Computed values

According to r2SCAN+rVV10, Cl6 Pt1 W1 (P2/m, no. 10) has a largest atomic moment of 0.46 μB, a magnetisation of 0.00 T and a lead of parallel spins over the best other order of -12 meV per magnetic atom.
According to hybrid DFT (HSE06), La1 Mo1 O6 Ra2 (C2/m, no. 12) has a largest atomic moment of 0.49 μB, a magnetisation of 0.00 T and a lead of parallel spins over the best other order of -8 meV per magnetic atom.
According to DFT (r2SCAN), Co1 Gd1 Ge1 (P4/nmm, no. 129) has a largest atomic moment of 7.08 μB, a magnetisation of 0.00 T, a size of the spin polarisation at Fermi level of 0.00 % and a lead of parallel spins over the best other order of -7 meV per magnetic atom.
At the DFT (r2SCAN) level, B1 Fe3 Nb3 (Fd3̄m, no. 227) shows a largest atomic moment of 2.72 μB, a magnetisation of 0.71 T, a size of the spin polarisation at Fermi level of 7 % and a lead of parallel spins over the best other order of 158 meV per magnetic atom.
At the DFT (r2SCAN) level, Mn1 N5 Zr3 (P2₁/m, no. 11) shows a largest atomic moment of 3.30 μB, a magnetisation of 0.00 T and a lead of parallel spins over the best other order of -57 meV per magnetic atom.
At the DFT (r2SCAN) level, MgMn2C (P63/mmc) shows a largest atomic moment of 2.60 μB, a magnetisation of 0.00 T, a size of the spin polarisation at Fermi level of 0.00 % and a lead of parallel spins over the best other order of -7 meV per magnetic atom.
At the r2SCAN+rVV10 level, Au3 Ga1 Se4 Zn1 (P2/m, no. 10) (remark: the magnetic order is undecided) shows a largest atomic moment of 0.06 μB, a magnetisation of 0.01 T and a size of the spin polarisation at Fermi level of 11 %.
At the r2SCAN+rVV10 level, Cu3ZnO4 (P42/mmc) shows a largest atomic moment of 0.60 μB, a magnetisation of 0.00 T and a lead of parallel spins over the best other order of -32 meV per magnetic atom.
According to r2SCAN+U, Ti3WO8 (Pm) has a largest atomic moment of 0.81 μB and a magnetisation of 0.00 T.
At the DFT (r2SCAN) level, Ba2 Ca1 Mn1 Se4 (P2/m, no. 10) shows a largest atomic moment of 4.60 μB, a magnetisation of 0.00 T and a lead of parallel spins over the best other order of -1 meV per magnetic atom.
According to DFT (r2SCAN), C1 Cs1 Te2 V2 (P4/mmm, no. 123) (remark: the magnetic order is undecided) has a largest atomic moment of 1.44 μB, a magnetisation of 0.00 T, a size of the spin polarisation at Fermi level of 0.00 % and a lead of parallel spins over the best other order of -1 meV per magnetic atom.
At the r2SCAN+rVV10 level, Pb2Au4O8(O2) (P2/c) shows a largest atomic moment of 0.55 μB, a magnetisation of 0.00 T and a lead of parallel spins over the best other order of -19 meV per magnetic atom.
At the r2SCAN+U level, Cr1 O6 Rh3 (P2/c, no. 13) shows a largest atomic moment of 2.43 μB, a magnetisation of 0.00 T and a lead of parallel spins over the best other order of -17 meV per magnetic atom.
At the r2SCAN+U level, Ba1 Co1 O4 Pt1 (P1̄, no. 2) (remark: the magnetic order is undecided) shows a largest atomic moment of 2.61 μB, a magnetisation of 0.18 T and a lead of parallel spins over the best other order of -18 meV per magnetic atom.
According to DFT (r2SCAN), Co1 Ni2 Si3 V3 (Pnma, no. 62) has a largest atomic moment of 1.39 μB, a magnetisation of 0.00 T, a size of the spin polarisation at Fermi level of 0.00 % and a lead of parallel spins over the best other order of -34 meV per magnetic atom.
According to r2SCAN+rVV10, Te5 Ti4 (C2/m, no. 12) (remark: the magnetic order is undecided) has a largest atomic moment of 1.28 μB, a magnetisation of 0.00 T, a size of the spin polarisation at Fermi level of 0.00 % and a lead of parallel spins over the best other order of -9 meV per magnetic atom.
According to DFT (r2SCAN), Ga2 Ti3 (I4/mmm, no. 139) has a largest atomic moment of 0.70 μB, a magnetisation of 0.00 T, a size of the spin polarisation at Fermi level of 0.00 % and a lead of parallel spins over the best other order of -33 meV per magnetic atom.
According to r2SCAN+U, Cu2O(SeO3) (P41) has a largest atomic moment of 0.68 μB, a magnetisation of 0.00 T and a lead of parallel spins over the best other order of -9 meV per magnetic atom. Experimentally, Cu2O(SeO3) (P213) has a net moment of 0.143 μB/atom (at 2 K, by SQUID magnetometry, on a single crystal). Experimentally, Cu2O(SeO3) (cubic chiral, P213) has an ordered moment of 0.92 μB (for Cu, 20 K, neutron powder diffraction).
According to DFT (r2SCAN), Cu3 Ni3 Te1 (C2/m, no. 12) (remark: the magnetic order is undecided) has a largest atomic moment of 0.64 μB, a magnetisation of 0.00 T, a size of the spin polarisation at Fermi level of 0.00 % and a lead of parallel spins over the best other order of -1 meV per magnetic atom.
According to hybrid DFT (HSE06), Fe6 La4 O15 (Cm, no. 8) has a largest atomic moment of 3.81 μB, a magnetisation of 0.00 T and a lead of parallel spins over the best other order of -134 meV per magnetic atom.
At the DFT (r2SCAN) level, Cr1 Ge4 (P4/mmm, no. 123) (remark: the magnetic order is undecided) shows a largest atomic moment of 2.30 μB, a magnetisation of 0.30 T, a size of the spin polarisation at Fermi level of 21 % and a lead of parallel spins over the best other order of 1 meV per magnetic atom.
According to DFT (r2SCAN), Al1 Fe1 Tc2 (P4/mmm, no. 123) has a largest atomic moment of 2.69 μB, a magnetisation of 0.00 T, a size of the spin polarisation at Fermi level of 0.00 % and a lead of parallel spins over the best other order of -29 meV per magnetic atom.
At the r2SCAN+U level, Al1 Cr1 Cu1 O4 (C2/c, no. 15) shows a largest atomic moment of 2.39 μB, a magnetisation of 0.34 T and a lead of parallel spins over the best other order of -74 meV per magnetic atom.
At the DFT (r2SCAN) level, Al4 Co1 Fe3 (P4/mmm, no. 123) shows a largest atomic moment of 2.03 μB, a magnetisation of 0.12 T and a size of the spin polarisation at Fermi level of 11 %.